When Au2CuAgS8 in P2 is calculated with DFT-r2SCAN, the volume is 19.9 Å³/atom.
We ran DFT-HSE06 on RbHg2AlTe4 in I222 and found that its volume is 38.9 Å³/atom.
When MoNi7 in Amm2 is calculated with r²SCAN+rVV10, the volume is 10.9 Å³/atom.
We ran DFT-r2SCAN on Cd6NiPtAu4 in I4/mmm and found that its volume is 17.9 Å³/atom.
When Y4NbN5 in I4 is calculated with PET-OMat-S (machine-learned potential), the volume is 13.7 Å³/atom.
We ran optB88-vdW on TaSe2H in Cm and found that its volume is 17.4 Å³/atom.
We ran r²SCAN+D3(BJ) on VMoNbS6 in Cm and found that its volume is 18.0 Å³/atom.
When TiTa6W in Pm-3 is calculated with EAM (force field), the volume is 18.4 Å³/atom.
When Mo5CuAl2 in P-4m2 is calculated with PET-OMAD-S (machine-learned potential), the volume is 14.6 Å³/atom.
We ran PET-MAD-S 1.6 (machine-learned potential) on Cu2W2O7 in P-1 and found that its volume is 12.2 Å³/atom.
We ran Stillinger-Weber (force field) on Cd3Hg3S4Se2 in P1 and found that its volume is 25.9 Å³/atom.
When KScSe2 in P-3m1 is calculated with PET-OMat-S (machine-learned potential), the volume is 26.9 Å³/atom.
In the lab, Ag3In (Pm-3m) shows a volume of 17.79 Å³/atom (diffraction). We ran DFT-r2SCAN on L12 Ag3In and found that its volume is 18.4 Å³/atom.
When Hf4AgPd3Cu4 in I4mm is calculated with DFT-PBEsol, the volume is 15.8 Å³/atom.
When Hf2Zr2SiC2 in Cmcm is calculated with vdW-DF3-opt2, the volume is 15.6 Å³/atom.
When BaSrCa4P4 in C2/m is calculated with PET-MAD-S 1.6 (machine-learned potential), the volume is 29.8 Å³/atom.
When UCuGe in P-6m2 is calculated with DFT (LDA), the volume is 17.8 Å³/atom.
We ran DFT-r2SCAN on InGaAsSb in P3m1 and found that its volume is 28.7 Å³/atom.
We ran DFT-PBEsol on Ce2Ni2Al3Si5 in Cm and found that its volume is 16.1 Å³/atom.
When YPd6Sb in P4/mmm is calculated with BEEF-vdW, the volume is 17.5 Å³/atom.
We ran PET-OMat-S (machine-learned potential) on FeCoSn4 in I422 and found that its volume is 19.0 Å³/atom.
We ran MACE-MPA-0 (machine-learned potential) on RuInSn in P4/mbm and found that its volume is 20.4 Å³/atom.
When SrYSe2F in P4/nmm is calculated with DFT-PBEsol, the volume is 23.5 Å³/atom.
When In2CuGa in P4/mmm is calculated with PET-OMAD-S (machine-learned potential), the volume is 19.4 Å³/atom.
In the lab, KGdS2 (R-3m) shows a volume of 26.20 Å³/atom (303 K, diffraction). When KGdS2 in R-3m is calculated with SevenNet-0 (machine-learned potential), the volume is 26.9 Å³/atom.
We ran DFT-PBEsol on LaY2Ni4Zn2 in C2/m and found that its volume is 17.6 Å³/atom.
When PbSnSeTe in P2/m is calculated with MACE-MPA-0 (machine-learned potential), the volume is 31.7 Å³/atom.
We ran N12 on Ta4Ag7PdCu4 in I4mm and found that its volume is 15.6 Å³/atom.
We ran DFT-PBEsol on CaCuO2 in Cmmm and found that its volume is 11.8 Å³/atom.
We ran DFT-PBEsol on Sc3BiSe4S2 in P21/m and found that its volume is 22.2 Å³/atom.
When Cs2SeS2 in Cmc21 is calculated with DFT-r2SCAN, the volume is 35.8 Å³/atom.
When BeCdSeTe in P3m1 is calculated with MACE-MPA-0 (machine-learned potential), the volume is 26.2 Å³/atom.